Computed values

Within GGA-PBEsol, In3P2As (I-4m2) (-1.6% biaxial strain in the (100) plane) is found to have a calculated band gap of 0.24 eV.

RuSi (No. 216) was studied in GGA-PBE, where its calculated band gap equals 0.29 eV. Measurements on RuSi (P213) find a band gap of 0.31 eV (activated resistivity).

ordered SnCdSe$_{0.5}$Te$_{1.5}$ (No. 25) was studied in GGA-PBEsol, where its calculated band gap equals 0.00 eV.

Within GGA-PBE, ZrC (F-43m) (on the lattice of SnC) is found to have a calculated band gap of 0.49 eV.

ordered Si$_{0.5}$Ge$_{0.25}$Sn$_{0.25}$ (No. 25) (+1.5% shear strain between [100] and [001]) was studied in PBE0, where its calculated band gap equals 1.22 eV.

Mo2SeTe3 (P3m1) was studied in rSCAN, where its calculated band gap equals 0.69 eV.

galena (PbS) (-0.75% biaxial strain in the (001) plane) was studied in GW (G0W0@PBE), where its calculated band gap equals 0.76 eV. Experimentally, unstrained PbS (cubic, Fm-3m) has a band gap of 0.41 eV (298 K).

Within DFT-LDA, rocksalt NTi (No. 225) (-4.5% biaxial strain in the (001) plane) is found to have a calculated band gap of 0.00 eV. Measurements on unstrained NTi (rock-salt (B1), Fm-3m) find a band gap of 0 eV (a metal, no gap).

A sheet of Sn2GeMgO4 was studied in GGA-PBEsol, where its calculated band gap equals 2.50 eV.

CaF$_2$ (No. 225) was studied in GLLB-SC, where its calculated band gap equals 13.08 eV. When CaF2 (Fm-3m) is measured, the band gap is 12.0 eV (fluorite).

Within GGA-PBE, Co$_6$CuFe$_5$Pt$_2$ (No. 99) is found to have a calculated band gap of 0.00 eV.

Within GW (G0W0@PBE), fluorite CdF$_2$ (at 8 GPa) is found to have a calculated band gap of 5.71 eV. Experiment gives CdF2 (cubic fluorite, Fm-3m) at ambient pressure a band gap of 8.0 eV.

wurtzite SZn (-3.6% uniaxial strain along [11-20], other dimensions held) was studied in GGA-PBEsol, where its calculated band gap equals 2.15 eV. Experiment gives unstrained SZn (2H, P63mc) a band gap of 3.91 eV (2 K, gap at Gamma).

Within GGA-PBEsol, InGaN2 (I-42d) is found to have a calculated band gap of 0.41 eV. As measured, In0.5Ga0.5N (alloy, wurtzite, P63mc) has a band gap of 1.75 eV (film, 295 K, optical absorption).

Within GGA-PBEsol, MoNbO$_9$W (No. 99) (on the lattice of WMoIrO9) is found to have a calculated band gap of 0.00 eV.

ordered NiP$_{0.5}$As$_{0.5}$ (No. 187) was studied in r²SCAN, where its calculated band gap equals 0.00 eV.